DFT results

- tetragonal Li2PbGeS4 (I-42m, no. 121): LAK V/N 22.0 Å3/atom
- orthorhombic NaSc(SeO3)2 (Pnma, no. 62): HSE06 formation energy from the elements -1.77 eV per atom
- hcp cobalt: revPBE second-order elastic constant C33 384 GPa, second-order elastic constant C44 90.0 GPa, second-order elastic constant C66 88.8 GPa [experimental value: C33 358.1 GPa (single crystal, 300 K), C44 75.5 GPa (hexagonal, single crystal, adiabatic), C66 71 GPa (single crystal, ultrasound)]
- hexagonal sodium antimonide, based on the r²SCAN-rVV10 crystal structure: CAM-B3LYP calculated energy gap 3.33 eV [experimental value: band gap 1.1 eV (α)]
- double perovskite Ca2AlNbO6: B3LYP formation energy from the elements -3.30 eV per atom
- spherocobaltite (cobalt carbonate): revTPSS compression modulus 127 GPa [experimental value: bulk modulus 125 GPa]
- tetragonal CsPb2Br5 (I4/mcm, no. 140): PBEsol second-order elastic constant C33 14.7 GPa, second-order elastic constant C44 8.5 GPa, second-order elastic constant C66 16.8 GPa
- orthorhombic germanium disulfide: r2SCANh calculated energy gap 3.54 eV [experimental value: GeS2 (amorphous): optical gap 3.2 eV (298 K, approximate)]
- L10 PtHg: PBE longitudinal velocity of sound 3.26 km s⁻¹, S-wave velocity VS 1.38 km s⁻¹, Debye temperature 176 K [experimental value: PtHg (tetragonal, P4/mmm): Debye temperature 206 K (from recoil-free fraction, in two-phase PtHg/Hg2Pt sample, 199Hg Mössbauer spectroscopy)]
- vanadium aluminum carbide MAX phase (P63/mmc, no. 194): r2SCAN+D3 compression modulus 194 GPa [experimental value: bulk modulus 152 GPa (sound velocities)]
- orthorhombic Ba3Tb2P4S16 (Pbcn, no. 60): vdW-DF2 (remark: 4f levels left out) calculated direct gap Eg^dir 2.19 eV
- skutterudite rhodium triarsenide: BEEF-vdW formation energy from the elements -0.35 eV per atom